DFT results

formula; symmetry; case; theory; remark; result; measured
NiFe; Pm-3m; at 7.5 GPa; PBE; -; "density of states within about 0.2 eV of the Fermi level 1.526 states/eV per atom; spin polarisation near the Fermi level -81.19 %; largest spin moment on one atom 2.725 μB"; Fe0.5Ni0.5 (alloy, Fm-3m) at ambient pressure: ordered moment 2.54 μB (single crystal, for Fe, 300 K, disordered, neutron scattering)
rock-salt SmO; -; P = 6 GPa; LAK; -; theoretical band gap 0.00 eV; -
SnGeO3; C2/m; (001)-plane biaxial strain: +1.5%, cell clamped out of plane; r²SCAN+D3(BJ); -; electron effective mass 0.37 electron masses; -
greenockite (CdS); -; -; AM05; -; "shear modulus (Hill average) 16.78 GPa; Young's modulus (Hill average) 45.80 GPa; elastic constant C11 81.43 GPa; elastic constant C12 48.41 GPa; elastic constant C13 40.60 GPa"; shear modulus 15 GPa (hexagonal, 293 K, polycrystal average from single-crystal data), Young's modulus 42 GPa (hexagonal, polycrystal, 293 K), C11 90.7 GPa, C12 52.08 GPa (hexagonal, single crystal, 298 K), C13 46.2 GPa (single crystal, 298 K)
InP; -; uniaxially strained by -3% along [110]; PBE+D3(BJ); -; volume 25.3 Å³ per atom; unstrained InP (F-43m): volume 25.41 Å³/atom (diffraction)
Sn3Ge4Si3; Cm; under biaxial strain of -1.6% in the (100) plane; PET-MAD-S 1.6 (machine-learned potential); -; volume 25.0 Å³ per atom; -
Ga2NaKTe4; I422; uniaxially strained by -1% along [110]; PBEsol; without LO-TO splitting; highest zone-center phonon 224 cm⁻¹; -
MgBaTe2O7; Ama2; uniaxially strained by +3% along [100]; r2SCAN; -; "lattice constant a 5.740 Å; lattice constant b 15.02 Å; lattice constant c 7.276 Å; density 5.598 g/cm³; mean distance to the nearest neighbour 1.997 Å; shortest distance from O to its first shell of neighbours 1.859 Å"; MgBaTe2O7 (Ama2): a = 5.558, b = 15.215, c = 7.307 Å (296 K, diffraction, on the paper's own axes)
Zr2SrBaO6; P4/mmm; under biaxial strain of -2.4% in the (110) plane; PBE; -; "hole mass (harmonic mean over directions) 1.253 m_e; mean in-plane stress, positive in tension -7.926 GPa"; -
MoWO6; P4/mmm; -; PET-OMat-S (machine-learned potential); -; bulk modulus 206 GPa; -
WMoS4; -; sheet, on the lattice of WMoSe4; PBEsol; without LO-TO splitting; highest zone-center phonon 438 cm⁻¹; -
Mo3P; I-42m; uniaxially strained by -1.6% along [100]; BLYP; -; density of states within about 0.4 eV of the Fermi level 0.701 states/eV per atom; -
defect chalcopyrite ZnGa2S4; I-4; +1% uniaxial strain along [100]; PET-OMAD-S (machine-learned potential); -; volume 20.5 Å³ per atom; -
SrPbGe2O6; P4/mmm; -; SevenNet-0 (machine-learned potential); without LO-TO splitting; highest zone-center phonon 603 cm⁻¹; -
CuCo; P3m1; under biaxial strain of -0.75% in the (0001) plane; r2SCAN; -; magnetic moment 0.88 μB per atom; -
SnGeSi2O8; Pm; under biaxial strain of -0.75% in the (100) plane; PBEsol; -; theoretical smallest direct gap 2.378 eV; -